DFT results

Tl9Sb2AsS9 (P3m1); GGA-PBE; density ρ: 6.431 g/cc; mean nearest-neighbour distance: 2.683 Å; lattice parameter a: 9.830 Å; c-axis lattice parameter: 7.549 Å; avg. distance from As to its 3 NNs: 2.288 Å; avg. distance from Sb to its 3 NNs: 2.466 Å
rhombohedral ZrVWC2 (R3m), (11-20)-oriented surface, 4.6-Å-thick slab; SevenNet-l3i5 (machine-learned potential); specific surface energy: 3.06 J m-2
trigonal GeSe2 (P-3m1), two-dimensional crystal, 3L; RPBE+SOC; WF: 5.42 eV
hexagonal FePd (P63/mmc), (10-10)-oriented surface, 9.2-Å-thick slab; GGA-PBEsol; density of states within about 0.2 eV of the Fermi energy: 0.811 states/eV per atom; spin polarization around the Fermi energy: -61.96 %; largest atomic spin magnetic moment: 2.972 Bohr magnetons
TiGa3, (100) thin film, ~8 Å thick, outermost Ga replaced by Ge; GGA-PBEsol; mean nearest-neighbour distance: 2.648 Å; geometric thickness (center to center of the outermost atoms): 6.071 Å; minimum distance d_min from a substitution site to any atom in the rest of the slab: 2.638 Å
Fe2Ni (P-3m1), (10-11) surface, 9.9 Å film; EAM (force field); specific surface energy: 1.56 J m-2
ThOSe (P4/nmm), As substituting for Se, 1 in 8; PBE0 (remark: doubtful); theoretical widest band gap in the vicinity of the Fermi level: 1.127 eV [expt.: undoped ThOSe (P4/nmm): band gap = 1.65 eV (single crystal, single-crystal optical absorption)]
trigonal GeC (P3m1), B substituting for C (site 4 of 5), 1/20 substitution; r²SCAN; lattice parameter a: 3.231 Å; c-axis lattice parameter: 13.28 Å; mean dopant-site bond length (CN = 4): 2.008 Å; relative change in volume per atom: 0.865 %